Computed values

[BEEF-vdW] delta-molybdenum mononitride (space group P6_3mc, hexagonal): isotropic shear modulus = 202 GPa, isotropic Young's modulus = 501 GPa, isotropic Poisson's ratio = 0.239, elastic constant C11 = 514 GPa, elastic constant C12 = 177 GPa, elastic constant C13 = 209 GPa; vs experiment: shear modulus 190 GPa (ultrasonic sound velocities)
[MS2] MgO (space group Fm-3m): isotropic shear modulus = 134 GPa, isotropic Young's modulus = 316 GPa, isotropic Poisson's ratio = 0.184, elastic constant C11 = 311 GPa, elastic constant C12 = 95.0 GPa, elastic constant C13 = 95.0 GPa; vs experiment: shear modulus 130.8 GPa (periclase, 298 K), Young's modulus 310 GPa (ceramic, 298 K), Poisson's ratio 0.183 (rock salt, 300 K, Hill average from single-crystal constants, ultrasonic pulse), C11 297.1 GPa (rock salt, single crystal, 293 K), C12 92 GPa (cubic, single crystal, 298 K)
[optB86b-vdW] Mo (space group Im-3m): isotropic shear modulus = 122 GPa, isotropic Young's modulus = 318 GPa, isotropic Poisson's ratio = 0.304, elastic constant C11 = 476 GPa, elastic constant C12 = 168 GPa, elastic constant C13 = 168 GPa; vs experiment: shear modulus 125 GPa (polycrystal, 293 K), Young's modulus 320 GPa (bcc, 293 K), Poisson's ratio 0.31 (polycrystal, 295 K), C11 441.6 GPa (single crystal), C12 176 GPa (single crystal, 293 K, ultrasonic)
[DFT-r2SCAN] beta1-trinickel silicide: isotropic shear modulus = 119 GPa, isotropic Young's modulus = 306 GPa, elastic constant C11 = 353 GPa, elastic constant C12 = 189 GPa, elastic constant C13 = 189 GPa, elastic constant C33 = 353 GPa; vs experiment: Young's modulus 139.3 GPa
[DFT-r2SCAN] sillenite-type bismuth silicon oxide: isotropic shear modulus = 31.2 GPa, isotropic Young's modulus = 80.4 GPa, isotropic Poisson's ratio = 0.288, elastic constant C12 = 30.5 GPa, elastic constant C13 = 30.5 GPa, elastic constant C44 = 22.8 GPa; vs experiment: shear modulus 33 GPa, Young's modulus 84 GPa, Poisson's ratio 0.28, C12 29.7 GPa (cubic, single crystal, 298 K), C44 24.7 GPa
[r2SCANh] niobium iron antimonide half-Heusler: isotropic shear modulus = 93.5 GPa, isotropic Young's modulus = 241 GPa, isotropic Poisson's ratio = 0.287, elastic constant C11 = 363 GPa, elastic constant C12 = 101 GPa, elastic constant C13 = 101 GPa
[LAK] cubic lanthanum hexaboride (space group Pm-3m, cubic): isotropic shear modulus = 136 GPa, isotropic Young's modulus = 326 GPa, isotropic Poisson's ratio = 0.195, elastic constant C11 = 486 GPa, elastic constant C12 = 23.9 GPa, elastic constant C13 = 23.9 GPa; vs experiment: Young's modulus 478 GPa (CaB6 type), Poisson's ratio 0.2, C11 453.3 GPa (single crystal, 300 K, sound velocity), C12 18 GPa (single crystal, 200 K, ultrasonic)
[AM05] fluorite cadmium fluoride: isotropic shear modulus = 29.2 GPa, isotropic Young's modulus = 79.9 GPa, isotropic Poisson's ratio = 0.369, elastic constant C11 = 176 GPa, elastic constant C12 = 64.5 GPa, elastic constant C13 = 64.5 GPa; vs experiment: shear modulus 32.62 GPa (fluorite, 295 K, Hill average of single-crystal constants, ultrasonic pulse), Poisson's ratio 0.36 (fluorite, 295 K, Hill average of single-crystal constants, ultrasonic pulse), C11 184 GPa (cubic), C12 66.74 GPa
[r2SCANh] perovskite potassium nickel trifluoride: isotropic shear modulus = 47.9 GPa, isotropic Young's modulus = 122 GPa, isotropic Poisson's ratio = 0.276, elastic constant C11 = 175 GPa, elastic constant C12 = 49.3 GPa, elastic constant C13 = 49.3 GPa; vs experiment: shear modulus 45.6 GPa (VRH average of elastic constants of Rousseau et al.), Poisson's ratio 0.273 (cubic perovskite, 298 K, Hill average of measured single-crystal elastic constants, ultrasonic pulse)
[DFT-PBE] rock-salt lead selenide (space group Fm-3m, cubic): isotropic shear modulus = 27.3 GPa, isotropic Young's modulus = 68.7 GPa, isotropic Poisson's ratio = 0.256, elastic constant C11 = 116 GPa, elastic constant C12 = 12.5 GPa, elastic constant C13 = 12.5 GPa; vs experiment: shear modulus 25.3 GPa (300 K, from measured sound speeds, ultrasonic pulse-echo), Young's modulus 65.2 GPa (300 K, ultrasonic pulse-echo), Poisson's ratio 0.28, C11 123.7 GPa (300 K), C12 19.8 GPa (rock salt, 195.8 K)
[DFT-r2SCAN] K2Hg(CN)4 (space group Fd-3m): isotropic shear modulus = 2.81 GPa, isotropic Young's modulus = 7.99 GPa, isotropic Poisson's ratio = 0.421, elastic constant C11 = 22.0 GPa, elastic constant C12 = 14.4 GPa, elastic constant C13 = 14.4 GPa
[r2SCAN+rVV10] orthorhombic BiMn2O5 (space group Pbam, orthorhombic): isotropic shear modulus = 76.7 GPa, isotropic Young's modulus = 198 GPa, isotropic Poisson's ratio = 0.290, elastic constant C11 = 176 GPa, elastic constant C12 = 114 GPa, elastic constant C13 = 99.6 GPa